Calculated properties

PET-OMat-S (machine-learned potential) run on LaScIr4 (space group F-43m) finished: mean atomic volume = 18 Å3/atom
LDA run on GaAlPBi (space group Pmm2) finished: modulus of rigidity (Hill average) = 31.11 GPa, Young's modulus E in the Hill approximation = 79.69 GPa, ν (Hill average) = 0.281, longitudinal sound velocity v_l (polycrystalline) = 4.292 km/s, polycrystalline transverse sound velocity = 2.369 km/s, θ_D from the mean sound velocity = 268.0 K
HSE06 run on Ge2Sc2Se5 (space group P-3m1), constrained to the Ge2Ga2Se5 lattice finished: theoretical energy gap = 1.1 eV
GW (G₀W₀@PBE) run on GeC4Si3 (space group P3m1) finished: theoretical direct gap E_g,dir = 3.567 eV
MACE-MPA-0 (machine-learned potential) run on BaSrRu2O6 (space group Imm2) finished: mean atomic volume = 13 Å3/atom
GFN1-xTB (tight binding) run on GeSi5C6 (space group P3m1), on the lattice of SnSi5C6 finished: directionally averaged hole effective mass (harmonic mean) = 0.722 m_e
rev-vdW-DF2 run on HfPtSe4 (space group C2/m), +2% (100) biaxial strain finished: strain energy = 5.730 meV/atom, mean in-plane stress σ_∥ (positive = tensile) = 1.969 GPa
PBE+D3(BJ) run on paraguanajuatite (bismuth triselenide) finished: theoretical direct gap E_g,dir = 0.151 eV [measured: band gap 0.28 eV (tetradymite type)]
CHGNet 0.3.0 (machine-learned potential) run on TiMoN2 (space group P-6m2), +0.8% (0001) biaxial strain finished: mean atomic volume = 10 Å3/atom
PBEsol run on wurtzite CdTe (space group P63mc) finished: frequency of the lowest Γ-point optical mode (negative values denote imaginary frequencies) = 26.69 1/cm
PBEsol run on Ru3Cu (space group Pmm2) finished: frequency of the lowest Γ-point optical mode (negative values denote imaginary frequencies) = 129.8 1/cm
WC run on TaO2 (space group I41/amd) finished: formation energy = -2.8 eV atom⁻¹
PBEsol run on chromium(IV) oxide (space group Pbcn) finished: density = 5.074 g/cm3, ⟨d_NN⟩ = 1.878 Å, lattice constant a = 4.270 Å, b-axis lattice constant = 5.345 Å, lattice parameter c = 4.818 Å, shortest interatomic distance involving Cr = 1.878 Å [measured: CrO2 (rutile, P42/mnm): density 4.89 g/cm³ (X-ray density)]
r²SCAN+rVV10 run on tungsten(VI) chloride (space group Im-3m) finished: formation energy = -1.0 eV atom⁻¹ [measured: WCl6 (R-3): formation enthalpy -593.7 kJ/mol (298.15 K)]
MACE-MPA-0 (machine-learned potential) run on Pd2Ni3 (space group R-3m) finished: elastic stiffness constant C44 = 73.02 GPa
PBE run on Li2Cu (space group R3m) finished: density = 3.019 g/cm3, ⟨d_NN⟩ = 2.656 Å, lattice constant a = 2.674 Å, average distance from the Cu site to its 12 nearest neighbors = 2.665 Å
WC run on W2Mo2GeSi7 (space group P4mm), +1.2% (001) biaxial strain finished: electronic DOS in a window of about ±0.4 eV centered on the Fermi energy = 0.127 states/eV per atom
RPBE run on HfSn3Se8 (space group Pm-3m), at p = 2 GPa finished: electronic DOS in a window of about ±0.4 eV centered on the Fermi energy = 0.699 states/eV per atom
MACE-MPA-0 (machine-learned potential) run on Zr2Ni2Ge3Si (space group Pm), shear strain of +1.8% between the [100] and [010] directions finished: strain energy = 0.685 meV/atom, shear stress component = 0.770 GPa
PBEsol run on LiMg2Pt (space group Fm-3m) finished: frequency of the lowest Γ-point optical mode (negative values denote imaginary frequencies) = 162.4 1/cm
PBE run on half-Heusler TiNiGe (space group F-43m) finished: frequency of the lowest Γ-point optical mode (negative values denote imaginary frequencies) = 234.9 1/cm
SevenNet-l3i5 (machine-learned potential) run on LiNbSO (space group Imm2) finished: formation energy = -1.6 eV atom⁻¹
PBE+D3(BJ) run on Mn5SbO12 (space group C2/m) finished: lattice constant a = 5.099 Å, b-axis lattice constant = 8.831 Å, lattice parameter c = 9.228 Å, density = 4.785 g/cm3, ⟨d_NN⟩ = 1.943 Å, β (conventional cell) = 100.6 degrees
MACE-MPA-0 (machine-learned potential) run on rock-salt europium(II) oxide, uniaxial ε_[111] = +1%, ε_⊥ = 0 finished: strain energy = 0.909 meV/atom, applied uniaxial stress (σ > 0 for tension) = 1.758 GPa
PBE run on CaF2-type nickel disilicide, at p = 3 GPa finished: frequency of the lowest Γ-point optical mode (negative values denote imaginary frequencies) = 308.8 1/cm
rVV10 run on SnGeSb4Te8 (space group R-3m) finished: mean atomic volume = 33 Å3/atom
PBE run on TiNbCuRuAl4 (space group P-4m2), uniaxial ε_[100] = +3%, ε_⊥ = 0 finished: ⟨d_NN⟩ = 2.748 Å, minimum first-shell distance around Nb = 2.743 Å, longest Nb bond length in the first coordination shell = 2.917 Å
PBEsol run on D019 Ti3Sn, at p = 9 GPa finished: mean atomic volume = 16 Å3/atom
MACE-MPA-0+D3(BJ) (machine-learned potential) run on BiSbTe3 (space group Cm) finished: mean atomic volume = 33 Å3/atom
PBEsol run on MgZn2O3 (space group Cmc2_1), under biaxial strain of +3% in the (001) plane, other dimensions fixed finished: strain energy = 19.10 meV/atom, mean in-plane stress σ_∥ (positive = tensile) = 8.360 GPa
PBE run on Al2AsP (space group R3m) finished: density = 2.994 g/cm3, ⟨d_NN⟩ = 2.410 Å, lattice constant a = 3.972 Å, lattice parameter c = 19.47 Å, average distance from the P site to its 4 nearest neighbors = 2.407 Å
PET-MAD-S 1.6 (machine-learned potential) run on erniggliite (Tl2As2SnS6) finished: mean atomic volume = 26 Å3/atom [measured: volume 25.17 Å³/atom (diffraction)]